First-principles data

1. Pd₂BaSb₂ (space group P4/nmm): DFT (r2SCAN) lattice parameter a 4.777 angstrom, c-axis lattice parameter 10.763 angstrom
2. Ti-alloyed polar Pca2₁ ZrO₂ with Ti on 12.5% of cation sites, stress-free, one quasi-random Zr28Ti4O64 cell: hybrid DFT (HSE06) (remark: not checked against measurements) lattice parameter a 5.304 angstrom, unit-cell dimension along the b axis 5.015 angstrom, c-axis lattice parameter 5.063 angstrom
3. Hf₀.₅Zr₀.₅O₂:In (Pca2₁, 12.5% cation-site substitution, 3.12% of O sites vacant for charge balance), stress-free, one quasi-random Hf14Zr14In4O62 cell: r2SCAN+rVV10 (remark: not checked against measurements) lattice parameter a 5.239 angstrom, unit-cell dimension along the b axis 5.057 angstrom, c-axis lattice parameter 5.101 angstrom
4. Sc-substituted SrTiO₃ perovskite (2 Sc replacing Ti, 1 O vacancy, 4-f.u. cell), lowest arrangement found, stress-free, space group Cm, pseudocubic axes a ≤ b ≤ c: DFT (PBEsol) (remark: not checked against measurements) lattice parameter a 3.929 angstrom, length of lattice vector b 3.996 angstrom, c-axis lattice constant 4.024 angstrom, cell volume per formula unit 63.18 Å3, average bond angle at the anions bridging octahedra 162.1 degrees, max. cell-angle deviation from 90° 1.3 degrees
5. HfO₂:Sc (Pca2₁, 6.25% cation-site substitution, 1.56% of O sites vacant for charge balance), (111) film at +3% biaxial strain, one quasi-random Hf30Sc2O63 cell: DFT (PBEsol) (remark: not checked against measurements) lattice parameter a 5.288 angstrom, unit-cell dimension along the b axis 5.078 angstrom, c-axis lattice parameter 5.102 angstrom
6. (100)-oriented TiO₂/HfO₂ superlattice in the rutile structure, 5 and 1 cation planes in turn, stress-free, space group P2/m, the ideal rutile cell's axes: DFT-LDA (remark: not checked against measurements; the rutile cell can't hold a distortion that may lower it) lattice parameter a 4.591 angstrom, length of lattice vector b 4.584 angstrom, c-axis lattice constant 2.973 angstrom, cell volume per formula unit 31.28 Å3
7. anatase TiO2 with 2 B for Ti and 1 O vacancy in 16 formula units, lowest arrangement found, stress-free, space group P-1, the ideal anatase cell's axes a ≤ b: DFT (PBEsol) (remark: not checked against measurements) lattice parameter a 3.759 angstrom, length of lattice vector b 3.796 angstrom, c-axis lattice constant 9.659 angstrom, cell volume per formula unit 34.45 Å3, max. cell-angle deviation from 90° 1.0 degrees
8. Cu₂LaSi₂ (space group I4/mmm): DFT (r2SCAN) lattice parameter a 4.151 angstrom, c-axis lattice parameter 9.886 angstrom [lab value: a = 4.152, c = 9.932 Å (ThCr2Si2 type, powder, 300 K, X-ray diffraction)]
9. Ga₈Rh₃Y₃ (space group Immm), axes a < b < c: DFT (r2SCAN) lattice parameter a 4.170 angstrom, length of lattice vector b 9.732 angstrom, c-axis lattice parameter 12.302 angstrom
10. polar orthorhombic (Pca21) Hf0.5Zr0.5O2 with Ge on 3.12% of the cation sites, stress-free, one quasi-random Zr16Hf15GeO64 cell: DFT (r2SCAN) (remark: not checked against measurements) lattice parameter a 5.279 angstrom, unit-cell dimension along the b axis 5.041 angstrom, c-axis lattice parameter 5.073 angstrom
11. Be-substituted wurtzite ZnO (25% cation-site substitution), stress-free, one quasi-random Zn36Be12O48 cell: DFT (r2SCAN) (remark: not checked against measurements) lattice parameter a 3.097 angstrom, c-axis lattice parameter 4.990 angstrom
12. Y-doped layered hexagonal Al₀.₈₃Sc₀.₁₇N (16.7% of cation sites, layers held flat), stress-free, one quasi-random Al32Sc8Y8N48 cell: DFT (r2SCAN) (remark: not checked against measurements) lattice parameter a 3.477 angstrom, c-axis lattice parameter 4.430 angstrom
13. rock salt-type Al₀.₇₅Sc₀.₂₅N:B (4.17% of cations), stress-free, one quasi-random Al34Sc12B2N48 cell: DFT (r2SCAN) (remark: not checked against measurements) lattice parameter a 4.182 angstrom
14. rock salt-type ZnO:Be (8.33% of cations), stress-free, one quasi-random Zn44Be4O48 cell: DFT (PBEsol) (remark: not checked against measurements) lattice parameter a 4.257 angstrom
15. wz-ZnO:Li,In with 25% Li and 25% In as percentages of all cation sites, stress-free, one quasi-random Zn24Li12In12O48 cell: hybrid DFT (HSE06) (remark: not checked against measurements) lattice parameter a 3.328 angstrom, c-axis lattice parameter 5.155 angstrom
16. NiH (space group Fm-3m): RPBE lattice parameter a 3.754 angstrom [lab value: a = 3.732 Å (powder, 100 K, X-ray diffraction)]